Simulation summary

Calculations on Ca2GaIO6 (R3) with r²SCAN yield a calculated energy gap of 3.5 eV.
Calculations on Ni2AuGa (P4/mmm) (+2.4% biaxial strain in the (001) plane, other dimensions held) with r²SCAN (remark: without LO-TO splitting) yield a top zone-centre optical mode of 213 cm-1.
Calculations on ordered In0.5Al0.5P (P-4m2) ((001) plane strained biaxially by +3%) with evGW0@PBEsol yield a calculated energy gap of 2.2 eV. In experiments on In0.5Al0.5P (alloy, F-43m), the smallest direct gap is 2.61 eV (film, 6e+17 carriers per cm³, p-type cladding layer in laser structure, photoreflectance).
With r²SCAN, we obtain for HfZrTa2Si2 (Cm) a ΔEf of -0.7 eV per atom.
With PBEsol, we obtain for Hf2ZrTaSi2 (Fmm2) (remark: without LO-TO splitting) a top zone-centre optical mode of 379 cm-1.
Calculations on B1 AlN ((001) plane strained biaxially by -0.5%) with vdW-DF3-opt1 yield an average volume per atom of 8 Å³ per atom. Experimentally, unstrained AlN (P63mc) has a volume of 10.43 Å³/atom (diffraction).
Calculations on nickel gold fluoride (NiAu2F8) (C2/m) with HSE06 yield a maximum spin magnetic moment on a single atom of 1.788 Bohr magnetons.
With rMS-RPBEl, we obtain for ordered TiSe1.5Te0.5 (P-6m2) (remark: doubtful: it includes the strain energy of another functional's geometry) a ΔEf of -0.9 eV per atom.
With rVV10, we obtain for intermetallic V2Sn (I4/mmm) (remark: without LO-TO splitting) a top zone-centre optical mode of 266 cm-1.
Calculations on Au2HgCl2Br2 (C2) with PBEsol yield an orientationally averaged electronic relative permittivity εr,∞ of 5.033, a long-wavelength refractive index n∞ averaged over polarisation directions of 2.244 and a lowest optical phonon frequency at Γ (imaginary shown as negative) of -27.02 cm-1.
With SCAN+rVV10, we obtain for magnesium lead sulfide (MgPbS2) (P6_3mc) an average volume per atom of 25 Å³ per atom.
Calculations on Al2NP (Pmm2) with HSE06 yield a calculated energy gap of 0.0 eV.
With PBEsol on HSE06 bands + spin-orbit coupling, we obtain for ordered In0.25Ga0.25Al0.5P (P-4m2) a one-third of the trace of the electron mobility tensor at 300 K of 301.4 cm2/V·s, a μe,ab (300 K) of 242.7 cm2/V·s, an electron mobility (∥ c, 300 K) of 418.8 cm2/V·s, an orientation-averaged mobility of holes at 300 K of 177.0 cm2/V·s, a basal-plane hole mobility at 300 K of 184.7 cm2/V·s and a c-axis hole mobility at 300 K of 161.6 cm2/V·s.
Calculations on intermetallic Ti3AgGa2 (P4/mmm) with r²SCAN yield a ΔEf of -0.3 eV per atom.
Calculations on strontium gold antimonide (Sr2AuSb) (Amm2) with HSE06 (remark: doubtful: it includes the strain energy of another functional's geometry) yield an energy difference ΔE with respect to the Fm-3m phase of 37.07 meV atom⁻¹.
Calculations on intermetallic FePtNi10 (C2/m) with EAM (force field) (remark: without LO-TO splitting) yield a top zone-centre optical mode of 315 cm-1.
With r²SCAN, we obtain for PtS (P42/mmc) (+2% uniaxial strain along [100], other dimensions held) an average nearest-neighbor distance of 2.332 Å, a shortest bond length from Pt to its first coordination sphere of 2.329 Å and a largest Pt–ligand distance in the first coordination shell of 2.341 Å.
With WC, we obtain for sodium lithium gallium iodide (Na2LiGaI4) (I4/mmm) (remark: without LO-TO splitting) a top zone-centre optical mode of 208 cm-1.
Calculations on HfNbMo2C4 (Pmm2) with r²SCAN yield a ΔEf of -0.4 eV per atom.
Calculations on intermetallic Mg2RuIn2Ga (C2/m) with r²SCAN yield a mean separation ⟨d⟩ between gallium and its 12 closest neighbors of 2.981 Å and a mean separation ⟨d⟩ between indium and its 12 closest neighbors of 2.990 Å.
With SOGGA, we obtain for NaCl-type CrC (remark: without LO-TO splitting) a top zone-centre optical mode of 500 cm-1.
With PBEsol, we obtain for calcium aluminum telluride (Ca3Al2Te6) (R3) ((0001) plane strained biaxially by -2%) a strain energy per atom of 4.838 meV atom⁻¹ and a ⟨σ∥⟩ (tension positive) of -1.107 GPa.
Calculations on In2B3P5 (Imm2) with HSE06 yield a DOS within ~0.2 eV of EF of 0.049 states/eV per atom.
With r2SCAN+SOC, we obtain for SrYZn4 (Immm) a ΔEf of -0.3 eV per atom.
Calculations on sodium lutetium bismuth oxide (NaLuBi2O6) (R3) with HSE06 yield a calculated lowest direct bandgap of 1.800 eV.
Calculations on intermetallic FeIr3 (P2/m) with MS1 (remark: doubtful: it includes the strain energy of another functional's geometry) yield a ΔEf of -0.1 eV per atom.
Calculations on Li2LaO6I (R-3) (P = 8 GPa) with revTPSS yield a calculated energy gap of 3.5 eV.
Calculations on gamma-CuTi-type TiAg (under +1.2% shear between [100] and [001]) with r²SCAN yield a calculated energy gap of 0.0 eV.
Calculations on CdSnCl6 (R-3) with B1WC yield an average volume per atom of 24 Å³ per atom.
Calculations on K2MgC2O6 (R-3m) with MACE-MPA-0 (machine-learned potential) yield an average volume per atom of 13 Å³ per atom.
With r2SCAN+D3(BJ)-ATM, we obtain for Cs3Li3Bi2 (R-3m) an electron band mass of 0.19 mₑ.
Calculations on beryllium copper phosphide (BeCuP) (F-43m) with MACE-MPA-0+D3(BJ) (machine-learned potential) yield a ΔEf of -0.1 eV per atom.